| formula | symmetry | case | functional | remark | result | lab value |
|---|---|---|---|---|---|---|
| Au | Fm-3m | neutral H interstitial, 27-atom cell | PBE+D3 | doubtful | density of states within about 0.4 eV of the Fermi energy 0.299 states/eV per atom | - |
| delafossite AgInO<sub>2</sub> | No. 166 | - | DFT (PBEsol) | - | cell length a 3.285 Å; lattice parameter c 18.82 Å | a = 3.277, c = 18.887 Å (3-layer polytype, powder XRD) |
| CoNiSi<sub>4</sub>(11-20) surface | No. 166 | 7.6 Å thick layer | DFT-LDA | doubtful: it includes the strain energy of another functional's geometry | surface formation energy 1.94 J/m2 | - |
| Co | Fm-3m | - | DFT (PBEsol) | - | net magnetization 1.70 μB/atom | saturation moment per atom = 1.7 μB (close-packed cubic) |
| W2C | P-31m | neutral C vacancy (site 1 of 2), 27-atom cell | DFT (PBE) | - | density of states within about 0.4 eV of the Fermi energy 0.499 states/eV per atom | - |
| Ba<sub>2</sub>MgReO<sub>6</sub> | No. 225 | neutral vacant O site (VO), 30-atom supercell | DFT (PBE) | doubtful | density of states within about 0.4 eV of the Fermi energy 0.376 states/eV per atom; spin polarisation of the electronic states near the Fermi level 72.67 % | - |
| wurtzite GaAs | P63mc | (10-10) surface, 14.1 Å film | DFT (PBE) | - | calculated band-gap energy 0.70 eV | bulk GaAs (cubic, F-43m): band gap = 1.42 eV (direct) |
| AgTiGe | - | (10-10) film, about 12 Å thick (on the ordered crystal's own axes) | DFT (r2SCAN) | - | net magnetization 0.33 μB/atom | - |
| Zr<sub>2</sub>TaC<sub>2</sub>N | No. 139 | - | DFT (r2SCAN) | - | density of states within about 0.2 eV of the Fermi energy 0.269 states/eV per atom | - |
| Ta2O5 | Cmmm | (010) surface, 13.0 Å film | DFT (PBEsol) | - | surface formation energy 0.75 J/m2 | - |
| GeSi<sub>5</sub>(100) surface | No. 44 | 7.8 Å film with H-terminated surfaces | SCAN | - | IP 4.93 eV | - |
| ZrO<sub>2</sub> | - | (001)-cut slab, ca. 14 Å thick | DFT-LDA | - | calculated minimum direct band gap 3.154 eV | - |